Computed values

Within PBEsol, ZnMg$_{3}$S$_{4}$ (#166) is found to have a calculated minimum direct band gap of 2.066 eV. MoNbSi$_{4}$ (100) (#65) (9.2 Å thick) was studied in PET-MAD-S 1.6 (machine-learned potential), where its specific surface energy equals 2.1 J/m^2. Within MACE-MPA-0 (machine-learned potential), Si$_{2}$GeO$_{6}$ (#5) is found to have an alloy formation enthalpy from the P3221 parent compounds GeO$_{2}$ and SiO$_{2}$ of 8.072 meV/atom. Within PBEsol, MgAu2TiGe2 (R3m) is found to have a calculated gap between the highest occupied and lowest unoccupied levels of 0.184 eV and a calculated largest energy gap near the Fermi level of 0.203 eV. A neutral native Te interstitial ($\mathrm{Te_{i}}$) in MnTe (#164) (simulation box of 36 atoms) was studied in PBEsol, where its displacement d$_{max}$ of the most displaced host atom equals 2.309 Å. Within HSE06@PBE, Ge$_{5}$STe$_{4}$ (010) (#8) (6.1 Å thick) is found to have a valence band maximum below the vacuum level of 4.9 eV. Within optB86b-vdW, the (100) surface of CoPtGeSi (Pmn21) (7.0 Å film) is found to have a DOS within ~0.2 eV of E$_{F}$ of 0.659 states/eV per atom. Within SevenNet-0 (machine-learned potential), tetragonal LaC$_{2}$ is found to have a V/N of 17 Å3/atom. When it is measured, the volume is 16.95 Å³/atom (diffraction). A sheet of LaOBiSeS was studied in PBE, where its conduction-band effective mass equals 0.13 m_e. A vanadium substitutional on Hf in WHfLi$_{2}$O$_{6}$ (#146) (substitution level 1/4) was studied in PBE, where its unit cell dimension a equals 5.181 Å, its lattice parameter c equals 13.88 Å, its average distance from the dopant site to its 6 nearest neighbors equals 2.003 Å and its change in cell volume per atom equals -1.366 %. Within optB88-vdW, Sb substituting for Te in TiRuTe (F-43m) (1 in 8) (remark: doubtful) is found to have a net spin magnetic moment per cell of 0.351 Bohr magnetons and a highest spin magnetic moment among all atomic sites of 0.070 Bohr magnetons. Within PBE, the (110) surface of L10 PtFe (P4/mmm) (3.8 Å film) is found to have a DOS within ~0.2 eV of E$_{F}$ of 0.944 states/eV per atom, a spin polarization near the Fermi level of -56.90 % and a highest spin magnetic moment among all atomic sites of 3.086 Bohr magnetons. The (10-10) surface of Y2In (P63/mmc) (9.2 Å film) was studied in PBE (remark: doubtful: it includes the strain energy of another functional's geometry), where its specific surface energy equals 1.1 J/m^2. Within HSE06, β-HgS is found to have a calculated band gap E$_{g}$ of 0.4 eV. Experiment gives HgS (F-43m) an optical gap of 0.54 eV (film, absorption edge from transmission and reflection). Within LDA (VWN), Zr$_{2}$CO (#123) is found to have a DOS within ~0.2 eV of E$_{F}$ of 0.359 states/eV per atom and a ⟨v$_{F}$⟩ of 7.503 10⁵ m/s. Al$_{4}$CdNi (#12) was studied in PET-OMat-S (machine-learned potential), where its V/N equals 18 Å3/atom. anatase HfO$_{2}$ was studied in HSE06@PBE, where its calculated band gap E$_{g}$ equals 6.2 eV. Experiment gives HfO2 (phase not stated) a band gap of 6.0 eV (gate dielectric). Within PBE, C49 TiSi$_{2}$ (001) (10.7 Å thick) is found to have a DOS within ~0.2 eV of E$_{F}$ of 0.318 states/eV per atom. A two-dimensional crystal of WNbS$_{4}$ (#8) (number of layers: 1) was studied in SevenNet-l3i5 (machine-learned potential) (remark: doubtful: it includes the strain energy of another functional's geometry), where its formation energy from the elements equals -0.9 eV/atom. A two-dimensional crystal of ZnI$_{2}$ (#137) (2-layer stack) was studied in LDA, where its valence band maximum below the vacuum level equals 6.0 eV. The (110) surface of PtNiSi2 (P4mm) (4.6 Å film) was studied in PBEsol, where its workfunction equals 5.0 eV. Within rev-vdW-DF2, NiCoI$_{4}$ (#12) is found to have a mean interlayer distance of 6.399 Å. Within PBEsol, a Fe substitutional on Sn ($\mathrm{Fe_{Sn}}$) (site 2 of 2) in SnC (#186) (substitution level 1/16) (remark: doubtful: the moment doesn't fit the electron count, so bands are partly filled on this k-mesh) is found to have a net spin magnetic moment per cell of 2.114 Bohr magnetons and a highest spin magnetic moment among all atomic sites of 1.709 Bohr magnetons. The (100) surface of LaAlO3 (I4/mcm) (8.1 Å film) was studied in PBE, where its E$_{vac}$ − E$_{CBM}$ equals 2.4 eV. The (100) surface of VMoGe4 (P21/m) (18.9 Å film) was studied in PBEsol, where its DOS within ~0.2 eV of E$_{F}$ equals 0.636 states/eV per atom. Within PBE, Pd$_{3}$TaTi$_{2}$Si$_{3}$ (#38) is found to have a DOS within ~0.4 eV of E$_{F}$ of 0.577 states/eV per atom. A neutral Zr monovacancy ($\mathrm{V_{Zr}}$) in SnZrBa$_{2}$O$_{6}$ (#225) (40-atom simulation cell, with respect to the elemental phases) was studied in SevenNet-0 (machine-learned potential), where its E$_{form}$ equals 15.0 eV. AgMo$_{4}$ (#69) was studied in LDA, where its calculated band gap E$_{g}$ equals 0.0 eV. Within r2SCAN, PbTe (010) (#194) (7.7 Å thick) is found to have a specific surface energy of 0.3 J/m^2. Within LDA, a two-dimensional crystal of TiHfTeSe$_{3}$ (remark: doubtful) is found to have a DOS within ~0.4 eV of E$_{F}$ of 0.297 states/eV per atom. A sheet of Hf4SeS3Te4 was studied in HSE06 (remark: doubtful: it includes the strain energy of another functional's geometry), where its mixing enthalpy ΔH$_{mix}$ with respect to HfSeTe and HfSTe in the same 2D structure equals -2.482 meV/atom. A neutral Nb monovacancy ($\mathrm{V_{Nb}}$) (next to 3 C and 3 N) in WNb$_{2}$CN$_{2}$ (#156) (24-atom simulation cell, with respect to the elemental phases) was studied in r²SCAN+D3(BJ), where its E$_{form}$ equals 4.6 eV.